Simulation summary

compound & space group & system & method & result & observed \\
\hline
Ca$_5$VP$_4$ & Pmc2$_1$ & - & DFT-r2SCAN & volume 23.9 Å³ per atom & - \\
AlN & R$\bar{3}$m & - & DFT-r2SCAN & bulk modulus 159 GPa & AlN (wurtzite, P63mc): bulk modulus 207.9 GPa \\
Sc$_3$Fe$_2$CoGe$_3$ & Pnma & - & DFT-r2SCAN & density 5.98 g/cm³; cohesive energy 4.79 eV/atom; states at Fermi level 0.517 per eV per atom & - \\
MnMoO$_6$ & Pc & double counting: following, bands: pbesol, kelvin: 600 & PBEsol+DMFT at 600 K & magnetic ions' share of the states at the poorer edge of the gap by DMFT, taken as 0 if there is no gap or a wide band sets it 0.00 % & - \\
Ge$_3$N$_4$ & P$\bar{3}$m1 & (0001)-oriented surface & DFT-r2SCAN & surface energy 0.06 J/m² & - \\
MgSi$_2$P$_2$S$_2$ & Fdd2 & - & DFT-r2SCAN & volume 20.6 Å³ per atom & - \\
MgBe$_3$TiB$_3$P$_3$O$_{18}$ & P$\bar{6}$c2 & - & DFT-HSE06 & calculated band gap 4.27 eV & - \\
Cu$_2$ZrO$_3$ & P$\bar{1}$ & - & DFT-r2SCAN & density 5.88 g/cm³; energy above competing phases 93 meV/atom; cohesive energy 5.70 eV/atom & - \\